Calculated properties

We ran EAM (force field) on CoNiCu4 (space group Cm) and found that its volume is 11.7 Å³/atom.
When Sr2CdSb2 (space group Cmc21) is calculated with PET-MAD-S 1.6 (machine-learned potential), the volume is 33.7 Å³/atom.
We ran PET-OMat-S (machine-learned potential) on Hf2Zr4FeSn2 (space group Amm2) and found that its volume is 21.2 Å³/atom.
We ran DFT (r2SCAN) on AgHg2InSe3S (space group Cm) and found that its volume is 27.9 Å³/atom.
We ran PET-OMat-S (machine-learned potential) on PdAu4Ag3 (space group I4/mmm) and found that its volume is 17.5 Å³/atom.
When CaLa2Ag5Au (space group Amm2) is calculated with hybrid DFT (HSE06), the volume is 24.9 Å³/atom.
When wurtzite AlSb (space group P63mc) is calculated with hybrid DFT (HSE06), the volume is 29.4 Å³/atom. As measured, AlSb (F-43m) has a volume of 28.86 Å³/atom (diffraction).
When Zn2GeSiAs4 (space group P1) is calculated with DFT (r2SCAN), the volume is 22.2 Å³/atom.
We ran HSE12s on BaCuS2 (space group P4/mmm) and found that its volume is 24.2 Å³/atom.
We ran DFT (PBEsol) on SrP2 (space group P21/c) and found that its volume is 23.4 Å³/atom.
When LuH2Br (space group R-3m) is calculated with rVV10, the volume is 14.9 Å³/atom.
We ran DFT (PBEsol) on Ga7BIn4P8As4 (space group Fmm2) and found that its volume is 21.7 Å³/atom.
We ran r2SCAN+D3(BJ) on LaYMg5Cd (space group P4/mmm) and found that its volume is 24.1 Å³/atom.
When Ti4N4SO (space group Cm) is calculated with SevenNet-0 (machine-learned potential), the volume is 17.2 Å³/atom.
We ran DFT (r2SCAN) on Fe6CoPt (space group P4/mmm) and found that its volume is 12.3 Å³/atom.
When Sc2Mo2C3 (space group C2/m) is calculated with PET-OMat-S (machine-learned potential), the volume is 13.1 Å³/atom.